Simulation summary

Crystal  Space group  Case  Functional  Remark  Result  measured
Bi2Ni3Sn2  Cm  at 6 GPa  DFT-PBEsol  -  a-axis lattice constant 12.20 angstrom; lattice constant b 4.047 angstrom; cell length c 5.284 angstrom; volumetric mass density 10.97 g/cm3; average nearest-neighbor distance ⟨dNN⟩ 2.578 angstrom; minimum distance from Bi to its nearest neighbors 2.593 angstrom  -
Mo3S8W  Pmm2  (010) in-plane biaxial strain of +0.75%  rev-vdW-DF2  -  calculated energy band gap 0.82 eV  -
4H-Cu  -  -  DFT-PBE  -  electronic density of states near the Fermi level (within about 0.2 eV) 0.317 states/eV per atom; average vF 10.33 10⁵ m/s  -
HfIn3N4  Pm-3m  -  r2SCAN+SOC  -  electronic density of states near the Fermi level (within about 0.2 eV) 0.256 states/eV per atom  -
Pb2HfZrO6  P4/mmm  -  DFT-PBEsol  doubtful  mh* (harmonic average over directions) 0.467 mₑ  -
BiCuS2  Amm2  -  DFT-PBE  -  electronic density of states near the Fermi level (within about 0.2 eV) 0.258 states/eV per atom; average vF 4.368 10⁵ m/s  -
CoCu2MnO4  I-4m2  -  PW91  -  magnetic moment per atom 0.67 μ_B/atom  -
wurtzite HgTe  P63mc  -  PET-OMAD-S (machine-learned potential)  -  VRH shear modulus G 9.97 GPa; aggregate Young's modulus Y (VRH) 27.48 GPa; elastic modulus C11 51.28 GPa; elastic modulus C12 35.64 GPa; elastic modulus C13 25.30 GPa; elastic modulus C33 64.72 GPa  HgTe (F-43m): shear modulus = 14.7 GPa, Young's modulus = 39.4 GPa (290 K, Hill average from single-crystal stiffnesses)
Al2AsP  P-4m2  -1.5% uniaxial strain parallel to [001]  PBE+D3(BJ)  -  V/N 21.3 Å3/atom  -
B1 CGe  -  (001) in-plane biaxial strain of -1.5%  DFT-r2SCAN  -  V/N 10.1 Å3/atom  -
GeNiPdSi  Pmc21  +2.4% uniaxial strain parallel to [100]  DFT (LDA)  -  maximum first-shell Si–neighbour separation r_max 2.440 angstrom; average transverse strain -0.910 %  -
Ni2Pd  P-6m2  -  DFT-PBE  -  electronic density of states near the Fermi level (within about 0.2 eV) 1.932 states/eV per atom; near-EF spin polarization -80.81 %; maximum atom-resolved spin moment 0.762 Bohr magnetons  -
Al5InN5Sb  P3m1  (0001) in-plane biaxial strain of -1%  PBE+D3(BJ)  -  electronic density of states near the Fermi level (within about 0.4 eV) 0.135 states/eV per atom  -
C15 LaNi2  -  (110) in-plane biaxial strain of -1%  PET-OMat-S (machine-learned potential)  -  strain-induced change in total energy 1.236 meV atom⁻¹; direction-averaged in-plane stress σip (positive for tension) -1.228 GPa  -
AlGa3In4N8  Pm  -  DFT (LDA)  -  calculated direct band gap 0.364 eV  -
wurtzite InAs  P63mc  -2.4% biaxial strain in the (11-20) plane  DFT (LDA)  -  lowest zone-center optical phonon frequency (negative if imaginary) 32.34 cm-1  -
IrMn  P4/mmm  (001)-plane biaxial strain: +2.4%, cell clamped out of plane  DFT (LDA)  -  magnetic moment per atom 0.00 μ_B/atom  -
Sr4La2Mn6O13  Fmmm  -  PBE+U  -  a-axis lattice constant 7.920 angstrom; lattice constant b 8.318 angstrom; cell length c 23.41 angstrom  -
Co2Fe3Ni  P-3m1  -  DFT-r2SCAN  -  V/N 11.4 Å3/atom  -
CMoNTi  R3m  -  PET-MAD-S 1.6 (machine-learned potential)  without LO-TO splitting  top zone-centre optical mode 653 cm-1  -
GeHf2  I4/mcm  (001) in-plane biaxial strain of +2%  RPBE  -  electronic density of states near the Fermi level (within about 0.2 eV) 0.388 states/eV per atom  -
BaCaZrTiO6  F-43m  -  PBEsol+U  -  V/N 13.2 Å3/atom  -
CCdSc3  Pm-3m  -  DFT-PBE  -  volumetric mass density 4.514 g/cm3; average nearest-neighbor distance ⟨dNN⟩ 2.474 angstrom; a-axis lattice constant 4.569 angstrom; mean distance d_avg of the 12 nearest atoms from the Cd site 3.231 angstrom  -
PdNi3Sn4  Pm  +1% biaxial strain in the (100) plane  DFT (LDA)  doubtful  strain-induced change in total energy 1.224 meV atom⁻¹  -